* anticotunnite lithium oxide, [010] axis strained uniaxially by +0.5%: DFT (r2SCAN) volume 7.6 Å³/atom; vs experiment: unstrained Li2O (Fm-3m): volume 8.26 Å³/atom (diffraction)
* LiMgHgBi (F-43m): PET-OMat-S (machine-learned potential) volume 23.2 Å³/atom
* Hf4AlN2Te (P-6m2): TM volume 16.0 Å³/atom
* iron disilicide (Fm-3m): MS-PBEl volume 12.8 Å³/atom; vs experiment: FeSi2 (P4/mmm): volume 12.88 Å³/atom (diffraction)
* tungsten mononitride (Pm-3m), (001) in-plane biaxial strain of +2%: DFT-LDA volume 11.7 Å³/atom; vs experiment: unstrained WN (P-6m2): volume 10.23 Å³/atom (diffraction)
* AuAg2Sn (C2/m): SOGGA volume 17.9 Å³/atom
* CuSi2 (P4/mmm): hybrid DFT (HSE06) volume 14.1 Å³/atom
* NaZr2SbTe2 (R-3m): DFT (PBEsol) volume 26.5 Å³/atom
* CaSrSeTe (R3m): DFT (r2SCAN) volume 31.6 Å³/atom
* Ba2SnGe (Amm2), (001) in-plane biaxial strain of +0.75%: DFT (r2SCAN) volume 37.0 Å³/atom
* Nb2MoO8 (Cm): mBEEF volume 14.1 Å³/atom
* TiPdGe (F-43m), (110) in-plane biaxial strain of -0.75%: hybrid DFT (HSE06) volume 17.0 Å³/atom; vs experiment: unstrained TiPdGe (P-62m): volume 15.52 Å³/atom (293 K, diffraction)
* Nb2PtAl3 (Cmmm): DFT-LDA volume 15.4 Å³/atom
* In3AlPAs3 (Pmm2), at a pressure of 2 GPa: r2SCAN+rVV10+SOC volume 25.2 Å³/atom
* V8NiPd (Cmmm): DFT (r2SCAN) volume 13.2 Å³/atom
* TiIn (P2_1/m): DFT (PBEsol) (remark: doubtful: it relaxed to a cell whose proportions differ from the given one's by over 8%) volume 18.6 Å³/atom
* chalcopyrite zinc germanium phosphide (I-42d): SevenNet-0 (machine-learned potential) volume 20.5 Å³/atom; vs experiment: volume 20.05 Å³/atom (diffraction)
* Ti5Rh3 (P4/mmm): DFT (PBEsol) volume 14.8 Å³/atom
* rhombohedral perovskite lanthanum gallate: AM05 volume 11.7 Å³/atom; vs experiment: volume 11.91 Å³/atom (diffraction)
* BaZrN2 (P4/nmm), at a pressure of 12 GPa: BLYP volume 17.3 Å³/atom
* Sc2Cd (P63/mmc): HSE12+SOC volume 22.9 Å³/atom
* Ga2Al3P2As3 (R3m): rSCAN volume 21.8 Å³/atom
* CaY2F8 (C2/m): B3LYP volume 16.1 Å³/atom
* Mo4N3 (I4/mmm): HISS volume 10.6 Å³/atom